Computed values

According to revTPSS, MnNiP in P6̄2m has a density of states N(E) averaged over approximately E_F ± 0.2 eV of 0.537 states/eV per atom, a spin polarization P close to the Fermi level of -62.64 % and a largest atomic spin magnetic moment of 2.269 μ_B.
At the PET-OMAD-S (machine-learned potential) level, WMoN₂ in Amm2 shows a bulk modulus of 342 GPa.
According to GGA-PBE, In₃GaTe₂Se₂ in F222 (+1.5% biaxial strain in (010), no Poisson relaxation) has a mean nearest-neighbour distance of 2.926 Å, a shortest In nearest-neighbour distance of 2.658 Å and a longest In bond length in the first coordination shell of 3.602 Å.
According to optB88-vdW, TiTaAl₆ in C2/m has a density of states N(E) averaged over approximately E_F ± 0.2 eV of 0.324 states/eV per atom.
At the r2SCAN+D3(BJ)-ATM+SOC level, wurtzite AlAs in P63mc shows a bulk modulus of 78 GPa. When AlAs (F-43m) is measured, the bulk modulus is 74 GPa (X-ray diffraction in a diamond anvil cell).
According to GGA-PBE, KLaSTe in R3m has a C13 of 16.94 GPa, a C33 of 44.60 GPa and a C44 of 16.82 GPa.
At the PBEsol+U level, MgCoO₂ in Pmn2₁ (remark: not the ground state) shows a magnetization M of 0.75 μ_B/atom.
At the LDA+SOC level, In3Ga3N4As2 in P3m1 shows a density of states N(E) averaged over approximately E_F ± 0.4 eV of 0.163 states/eV per atom.
At the HSE06@PBE level, BaSrF₂Cl₂ in Imma (uniaxial [001] strain of -0.75%) shows a theoretical E_gap of 7.12 eV.
According to PW91, LN-type zinc metatitanate has a theoretical minimum direct band gap of 2.939 eV. Experimentally, ZnTiO3 (R-3) has a band gap of 3.1 eV.
According to r²SCAN, HfPd in Pm3̄m has a density ρ of 13.15 g cm⁻³, a mean nearest-neighbour distance of 2.859 Å, an a of 3.301 Å and an average of the 8 shortest interatomic distances from the Hf site of 2.859 Å.
According to GGA-PBEsol, rock-salt titanium monocarbide in Fm3̄m has a density of states N(E) averaged over approximately E_F ± 0.2 eV of 0.150 states/eV per atom and an average band velocity magnitude at E_F of 5.639 10⁵ m/s.
At the GGA-PBE level, CaPbHfTiO₆ in P4̄2₁m (remark: doubtful) shows an average electron effective mass of 0.79 m₀.
At the PBE0@PBE level, willemite-II Si3N4 in I-43d (at 6 GPa) shows a theoretical E_gap of 6.28 eV. Experiment gives Si3N4 (amorphous) at ambient pressure a band gap of 5.0 eV (stoichiometric).
According to GGA-PBEsol, sederholmite (nickel(II) selenide) (P = 3 GPa) (remark: without LO-TO splitting) has an ω_max(Γ) of 246 cm-1.
At the GGA-PBEsol level, MnB₂ (manganese diboride) in P6/mmm (fixed TiB₂ cell) (remark: without LO-TO splitting) shows an ω_max(Γ) of 735 cm-1.